HSE06+D3(BJ) predicts that a sheet of AsP (P21/m) (4 layers) has a calculated band gap of 0.88 eV. When bulk P0.5As0.5 (alloy, Cmce) is measured, the band gap is 0.26 eV (absorption edge from polarised infrared reflection).
r2SCAN+D3(BJ)-ATM predicts that AgInTe2 (Pna21) has an atomic volume of 33.6 Å³ per atom. As measured, AgInTe2 (I-42d) has a volume of 33.02 Å³/atom (diffraction).
r2SCAN+rVV10 predicts that FeVSb (P6₃/mmc, #194) (remark: doubtful: it includes the strain energy of another functional's geometry) has a formation enthalpy of 0.16 eV atom⁻¹.
r2SCAN predicts that PdAu3Al (C2/m) has an atomic volume of 16.4 Å³ per atom.
r2SCAN gives a neutral Te vacancy (next to 4 Zn) in MgZn3SeTe3 (Pmm2) (32-atom cell) a calculated width of the largest electronic gap close to EF of 2.048 eV and a calculated occupied-unoccupied gap of 2.048 eV.
vdW-DF-cx predicts that GaCuNiSr (R3m, #160) has a DOS within ~0.4 eV of EF of 0.557 states/eV per atom.
r2SCAN predicts that a slab cut parallel to the (001) plane of HfNiAs₂ (around 13 Å in thickness, indices relative to the ordered structure's axes, outermost As exchanged for P) has a work function Φ of 4.59 eV.
r2SCAN gives Li substituting for Nb in NbO (Pm-3m) (8.33% Li) a lattice constant a of 4.199 angstrom, a ⟨dNN⟩ (dopant site, 4-fold coordination) of 2.102 angstrom and an atomic volume change ΔΩ/Ω0 of -1.388 %.
HSE06 predicts that O substituting for N (site 1 of 3) in Mg2TiSiN4 (Pmn21) (1 in 16) has a calculated width of the largest electronic gap close to EF of 2.229 eV, a calculated occupied-unoccupied gap of 1.770 eV, a total magnetic moment per cell of 1 μ_B and a maximum site-projected spin moment of 0.699 μ_B.
HSE06 predicts that AlSr₂GeP (P2₁/m, #11) has a calculated band gap of 0.73 eV.
PET-OMat-S (machine-learned potential) gives Zn₆CuRuCaSr (Cm, #8) (remark: doubtful: the cell and its end members may not have kept one structure) a mixing energy relative to Sr₂RuCuZn₆ and Ca₂RuCuZn₆ in the C2/m structure of 2.067 meV per atom.
HSE06 predicts that the (100) surface of Sc4FeCo3 (I4/mmm) (6.5 Å film) (remark: doubtful) has a degree of spin polarisation around EF of -2.86 %.